monoclinic Si2GeO6 (space group C2), biaxially strained by +1.6% in the (010) plane by MACE-MPA-0 (machine-learned potential) => volume 14.0 Å³ per atom
tetragonal Zr5CN4 (space group I4/m) by MACE-MPA-0 (machine-learned potential) => bulk modulus 244 GPa
monoclinic molybdenum sulfide selenide (space group C2/m), biaxially strained by +2% in the (100) plane by r²SCAN+rVV10 => calculated band gap 0.71 eV; vs expt.: MoSeS (P3m1): optical gap = 1.78 eV (film, 1 layer, 0 K, photoluminescence of the neutral exciton)
monoclinic GeSn5O6 (space group Cm) by WC => calculated smallest direct gap 1.163 eV
orthorhombic Pt2GeSi (space group Pmc21), biaxially strained by -1.5% in the (001) plane by DFT (r2SCAN) => lattice constant a 3.606 Å, lattice constant b 5.961 Å, lattice constant c 5.798 Å, density 13.08 g/cm³, mean distance to the nearest neighbour 2.430 Å, shortest distance from Pt to its first shell of neighbours 2.399 Å
rutile zinc fluoride by DFT (PBE) => calculated band gap 3.62 eV; vs expt.: band gap = 7.0 eV
orthorhombic CuHg3S4 (space group Pmm2), under biaxial strain of +2% in the (010) plane, other dimensions fixed by DFT (PBEsol) => mean distance to the nearest neighbour 2.424 Å, shortest distance from S to its first shell of neighbours 2.283 Å, longest distance from S to its first shell of neighbours 2.578 Å
rhombohedral NaLiTa2O6 (space group R3) by DFT (PBE) => formation energy -2.68 eV per atom
rhombohedral GaAlO3 (space group R3c) by HSE06@PBE => calculated smallest direct gap 5.434 eV; vs expt.: GaAlO3 (alloy, R-3c): band gap = 6.45 eV (film, XPS energy-loss onset)
orthorhombic manganese telluride (space group Cmc21), uniaxial strain ∥ [010]: +0.75% by DFT (PBEsol) => lattice constant a 4.371 Å, lattice constant b 7.433 Å, lattice constant c 7.166 Å, density 5.207 g/cm³, mean distance to the nearest neighbour 2.658 Å, shortest distance from Te to its first shell of neighbours 2.658 Å; vs expt.: unstrained MnTe (hexagonal, P63/mmc): density = 6 g/cm³ (298 K)
orthorhombic In5AlSb2As4 (space group Pmm2) by optB88-vdW => volume 30.9 Å³ per atom
Ni2Ge (space group Pnma), -1% biaxial strain in the (100) plane by PET-OMat-S (machine-learned potential) => volume 11.8 Å³ per atom
cubic LaIn3 (space group Pm-3m) by r²SCAN+D3(BJ) => volume 26.6 Å³ per atom
2H-silicon carbide by PBE+D4 => formation energy -0.30 eV per atom; vs expt.: SiC (phase not stated): formation enthalpy = -15 kcal/mol (298 K)
tetragonal samarium arsenate (space group I41/a), -3.6% uniaxial deformation along [100], cell otherwise fixed by DFT (PBEsol) => mean distance to the nearest neighbour 1.817 Å, shortest distance from O to its first shell of neighbours 1.710 Å, longest distance from O to its first shell of neighbours 1.713 Å
TiPt2S2Se4, 2D slab, uniaxial Δa/a_0 = +2% at fixed transverse dimensions, with a the shortest lattice vector by GFN1-xTB (tight binding) => hole mass (harmonic mean over directions) 1.000 m_e, energy relative to the unstrained cell 1.871 meV/atom, uniaxial stress, positive in tension 0.836 N/m
zinc-blende gallium antimonide, +1.6% uniaxial deformation along [001], cell otherwise fixed by DFT (PBEsol) => mean distance to the nearest neighbour 2.660 Å, shortest distance from Ga to its first shell of neighbours 2.660 Å, longest distance from Ga to its first shell of neighbours 2.660 Å
cubic RhAl3 (space group Pm-3m), +2% uniaxial deformation along [111], cell otherwise fixed by DFT (PBEsol) => mean distance to the nearest neighbour 2.724 Å, shortest distance from Rh to its first shell of neighbours 2.724 Å, longest distance from Rh to its first shell of neighbours 2.760 Å
titanium dioxide-II, biaxially strained by -1.5% in the (010) plane by mBJ => calculated band gap 3.41 eV; vs expt.: TiO2 (Pbcn): band gap = 3.18 eV (powder, nanostructure, valence-loss EELS and UV-VIS diffuse reflectance)
Ga2ScSbSe2Te4, sheet by DFT (PBEsol) => density of states within about 0.2 eV of the Fermi level 0.288 states/eV per atom
WMoS2Se2, sheet, +0.75% biaxial strain in its plane by DFT (PBE) => ionization energy 5.51 eV
zinc-blende ZnS (space group F-43m), +3.6% [001]/[110] shear strain by DFT (PBE) (remark: without LO-TO splitting) => highest zone-center phonon 266 cm⁻¹; vs expt.: unstrained ZnS (F-43m): highest zone-centre phonon = 277 cm⁻¹ (Raman scattering at room temperature)
tetragonal La2Sb (space group I4/mmm) by DFT (PBE) => density of states within about 0.2 eV of the Fermi level 1.310 states/eV per atom
ZrCdH3 (space group Cmcm) by SevenNet-l3i5 (machine-learned potential) => volume 11.8 Å³ per atom